According to r²SCAN, Cu2CdSnTe4 [I-42m] has a cell length a of 6.254 Å and a c-axis length of 12.38 Å. Experiment gives it a = 6.198, c = 12.256 Å (stannite, 300 K).

At the r²SCAN level, Te on the Cl site in Ba2NCl [R-3m] (1/7 substitution) shows a cell length a of 4.149 Å, a c-axis length of 22.85 Å, an average bond length at the dopant site (6 nearest neighbors) of 3.392 Å and a change in cell volume per atom of 2.164 %.

According to r²SCAN, VWMoMn [F-43m] has a cell length a of 6.045 Å.

At the GGA-PBEsol level, a film, in (0001) orientation, of Co2AlGe2 (thickness t ≈ 9 Å (ordered-cell indices)) shows a cell length a of 4.029 Å, an avg. NN distance r_NN of 2.371 Å and a vertical distance between the top and bottom atoms of 7.899 Å.

At the r²SCAN level, Ba3Au3Ag2 [P21/m] shows a cell length a of 4.801 Å, a cell parameter along the b axis of 16.88 Å and a c-axis length of 6.418 Å.

At the r²SCAN level, Si2CN4 [Aea2] shows a cell length a of 5.468 Å, a cell parameter along the b axis of 13.93 Å and a c-axis length of 4.850 Å. In experiments on it, a = 5.44, b = 13.58, c = 4.81 Å (powder, diffraction, on the paper's own axes).

According to r²SCAN, YIn3 [C2/m] has a cell length a of 11.42 Å, a cell parameter along the b axis of 6.593 Å and a c-axis length of 8.720 Å.

According to GGA-PBEsol, In2Al5P3As4 [P1] has a cell length a of 4.033 Å, a cell parameter along the b axis of 4.034 Å and a c-axis length of 23.17 Å.

According to r²SCAN, Sr on the Ba site (3-fold site) in Ba4O3 [R-3m] (1/16 substitution) has a cell length a of 3.935 Å, a c-axis length of 40.61 Å, an average bond length at the dopant site (3 nearest neighbors) of 2.491 Å and a change in cell volume per atom of -1.100 %.

At the GGA-PBEsol level, Tl2SnFCl5 [I4mm] shows a cell length a of 6.994 Å, a c-axis length of 9.465 Å, a ρ_calc of 5.192 g cm⁻³, an avg. NN distance r_NN of 2.544 Å and an average distance from Tl to its 12 nearest neighbors of 3.450 Å.

At the r²SCAN level, La on the Y site (site 1 of 3) in Y3Sc2In2N7 [R3m] (1/9 substitution) shows a cell length a of 3.372 Å, a c-axis length of 56.69 Å, an average bond length at the dopant site (6 nearest neighbors) of 2.492 Å and a change in cell volume per atom of 1.353 %.

According to r²SCAN, WC-type vanadium nitride has a cell length a of 2.731 Å, a c-axis length of 2.639 Å, a ρ_calc of 6.326 g cm⁻³, an avg. NN distance r_NN of 2.056 Å and an average distance from V to its 6 nearest neighbors of 2.056 Å. When VN (rocksalt, Fm-3m) is measured, the density is 6.04 g/cm³ (X-ray density).

At the r²SCAN level, L12 TiPt3 shows a cell length a of 3.921 Å, a ρ_calc of 17.44 g cm⁻³, an avg. NN distance r_NN of 2.772 Å and a minimum atomic pair distance r_min of 2.772 Å. When it is measured, a = 3.916 Å (L1_2).

According to r²SCAN, FeCo3Ga2 [P4/mmm] (remark: doubtful) has a cell length a of 2.878 Å, a c-axis length of 8.429 Å and a ρ_calc of 8.852 g cm⁻³.

At the r²SCAN level, Au6AgIn2Sb [Cm] shows a cell length a of 13.94 Å, a cell parameter along the b axis of 4.523 Å and a c-axis length of 8.061 Å.

At the r²SCAN level, Ta3Mo5 [P4/mmm] shows a cell length a of 6.402 Å and a c-axis length of 3.201 Å.